Hg4 S1 Se1 Te2 (space group P3m1) was studied in SevenNet-l3i5 (machine-learned potential), where its atomic volume equals 33 Å^3/atom.

HfTiSi (space group P4/nmm) was studied in r2SCAN meta-GGA, where its atomic volume equals 17 Å^3/atom.

Within rigid-ion Morse (force field), θ-aluminum(III) oxide (space group C2/m) (P = 1.5 GPa) is found to have an atomic volume of 9 Å^3/atom. Experimentally, Al2O3 (C2/m) at ambient pressure has a volume of 9.37 Å³/atom (diffraction).

aluminium orthophosphate (space group P2_1) (-1.2% isotropic strain within the (001) plane) was studied in r2SCAN meta-GGA, where its atomic volume equals 15 Å^3/atom. Measurements on unstrained AlPO4 (P3221) find a volume of 12.88 Å³/atom (298 K, diffraction).